DFT results

Calculations on MoSi2-type AlAu2 (I4/mmm) with DFT (PBEsol) (remark: without LO-TO splitting) yield a highest zone-center phonon of 201 cm-1.
With PBE+D3(BJ), we obtain for hexagonal Al₂B₂N₂AsP (No. 187) (strained +2.4% in shear between [112̄0] and [0001]) (remark: without LO-TO splitting) a highest zone-center phonon of 1011 cm-1.
Calculations on tetragonal Hf₂Ag intermetallic (No. 139) ((001) in-plane biaxial strain of +1.5%) with CHGNet 0.3.0 (machine-learned potential) (remark: doubtful: it relaxed to a cell whose proportions differ from the given one's by over 8%; without LO-TO splitting) yield a highest zone-center phonon of 125 cm-1.
Calculations on InTe (P63/mmc) with PBEsol+D3(BJ) (remark: without LO-TO splitting) yield a highest zone-center phonon of 217 cm-1.
With PET-MAD-S 1.6 (machine-learned potential), we obtain for cubic magnesium tungsten sulfide Mg₃WS₆ (No. 225) (remark: without LO-TO splitting) a highest zone-center phonon of 493 cm-1.
Calculations on cubic LiCrRu₂ intermetallic (No. 225) ((001) in-plane biaxial strain of +1%) with DFT (r2SCAN) (remark: without LO-TO splitting) yield a highest zone-center phonon of 514 cm-1.
Calculations on tetragonal Cr₂Tl intermetallic (No. 139) (+1% [001] uniaxial strain) with DFT (LDA) (remark: without LO-TO splitting) yield a highest zone-center phonon of 342 cm-1.
Calculations on HfO2 (Pbca) with DFT (r2SCAN) (remark: without LO-TO splitting) yield a highest zone-center phonon of 792 cm-1. In the lab, HfO2 (P21/c) shows a highest zone-centre phonon of 773 cm⁻¹ (Raman scattering).
With MEAM (force field), we obtain for MgLi2 (Fd-3m) (remark: without LO-TO splitting) a highest zone-center phonon of 415 cm-1.
With DFT (PBE), we obtain for CoZrP2 (P4/nmm) (+1% uniaxial strain along [001]) (remark: without LO-TO splitting) a highest zone-center phonon of 381 cm-1.
Calculations on trigonal hafnium zirconium selenide HfZr₃Se₈ (No. 164) ((0001) in-plane biaxial strain of +1.6%) with PBE+D3(BJ) (remark: without LO-TO splitting) yield a highest zone-center phonon of 248 cm-1.
Calculations on a 2D sheet of Sn₂SSe with DFT (PBE) (remark: without LO-TO splitting) yield a highest zone-center phonon of 262 cm-1.